DFT results

PBE gives a neutral interstitial oxygen atom in orthorhombic Al₁₂MoWTa₂ in Pmmm (32-atom supercell, elemental reference states) (remark: doubtful: it includes the strain energy of another functional's geometry) a ΔEf of -1.19 eV. HSE06@PBE predicts that MgZn5O6 in P3m1 has a computed largest eigenvalue gap in the neighborhood of the Fermi level of 2.570 eV and a computed E_gap (HOMO-LUMO) of 2.570 eV. PBE+D3(BJ) predicts that a neutral native sulfur interstitial in 3R-tungsten disulphide in R3m (periodic cell with 36 atoms) has a maximum host-atom displacement of 0.805 Å. r²SCAN predicts that orthorhombic NbHfB₄ in Immm has a density of electronic states g(E) within roughly 0.4 eV on either side of the Fermi level of 0.232 states/eV per atom. PBEsol predicts that a sulfur-for-arsenic substitution in trigonal InBPAs in P3m1 (1 of 9 replaced) has a cell length a of 3.762 Å, a c-axis lattice parameter of 6.339 Å, a mean dopant-site bond length (CN = 3) of 2.470 Å and a change in average atomic volume of 1.831 %. MACE-MPA-0+D3(BJ) (machine-learned potential) gives a neutral missing selenium atom (next to 3 Cd and 1 Hg) in triclinic Hg₂Cd₄S₃Se₃ in P1 (24-atom supercell, elemental reference states) a ΔEf of 2.03 eV. PBEsol gives hexagonal In₂TlNaC₂ in P6̄m2 a cell length a of 3.715 Å and a c-axis lattice parameter of 9.916 Å. r²SCAN gives the (100) facet of tetragonal ZnCd₂SSe₂ in I4̄m2 (d_slab = 10.5 Å) an electron affinity (EA) of 4.11 eV. PBEsol predicts that VPt3 in Pm-3m has an E_f of -0.45 eV/atom. When VPt3 (I4/mmm) is measured, the formation enthalpy is -110 kJ/mol, or -0.284 eV/atom (direct synthesis calorimetry at 1473 K). rVV10 gives a chlorine-for-sulfur substitution in orthorhombic palladium disulfide in Pbca (1 of 16 replaced) a cell length a of 5.590 Å, a unit-cell edge length b of 5.686 Å, a c-axis lattice parameter of 7.471 Å, a mean dopant-site bond length (CN = 3) of 2.587 Å and a change in average atomic volume of -0.411 %. LDA gives Sn substituting for In (next to 3 As and 1 P) in In2PAs in P3m1 (1 in 18) (remark: doubtful: it includes the strain energy of another functional's geometry) a ΔE_sub of 0.64 eV. PBEsol predicts that a slab model of the (001) surface of indium metal (thickness t ≈ 7 Å) has a computed bandgap energy of 0.00 eV. PBE predicts that Ga substituting for Si (site 4 of 4) in SiO2 in P1 (1 in 8) has a cell length a of 5.060 Å, a unit-cell edge length b of 7.248 Å, a c-axis lattice parameter of 7.256 Å, a mean dopant-site bond length (CN = 4) of 1.844 Å and a change in average atomic volume of 2.570 %. LDA predicts that the (100) facet of tetragonal AlIn₂NSb₂ in I4̄m2 (d_slab = 8.2 Å) has a computed bandgap energy of 0.00 eV. PBEsol gives a neutral missing germanium atom in monoclinic GeSi₂N₄ in Cc (periodic cell with 28 atoms) a total spin moment ms of the cell of 4 Bohr magnetons and a largest single-site spin moment (m_max) of 0.455 Bohr magnetons. PBE+D4 predicts that rhombohedral ordered CdS₀.₅Se₀.₅ in R3̄m (remark: doubtful) has a density of electronic states g(E) within roughly 0.2 eV on either side of the Fermi level of 0.107 states/eV per atom. SevenNet-l3i5 (machine-learned potential) predicts that a neutral interstitial oxygen atom in monoclinic ordered Ge₂.₅Si₀.₅N₄ in Pm (28-atom supercell, elemental reference states) has a ΔEf of 1.13 eV. PBE predicts that an ultrathin sheet of monoclinic MnPbCl₂I₂ in P2/m (1 monolayer) has a largest single-site spin moment (m_max) of 4.382 Bohr magnetons. PBE predicts that the (110) facet of zircon-type BNbO₄ (d_slab = 8.8 Å) (remark: doubtful: it includes the strain energy of another functional's geometry) has a specific surface energy of 1.17 J m-2. PET-OMat-S (machine-learned potential) gives the (010) facet of orthorhombic magnesium silicon nitride (d_slab = 6.5 Å) a specific surface energy of 1.93 J m-2. MACE-MPA-0 (machine-learned potential) gives K2ClBr in R-3m an E_f of -1.97 eV/atom. rSCAN predicts that the (110) facet of 3C-gallium(III) phosphide (d_slab = 9.6 Å) has a computed smallest direct gap of 1.933 eV. In the lab, bulk GaP (zincblende, F-43m) shows a smallest direct gap of 2.78 eV (300 K, at zone centre). r²SCAN predicts that an ultrathin sheet of rhombohedral cadmium(II) chloride in R3̄m (1 monolayer) has a CBM effective mass of 0.47 m_0. SevenNet-0 (machine-learned potential) predicts that monoclinic In₄Sc₂O₉ in Cm has a bulk modulus B of 157 GPa.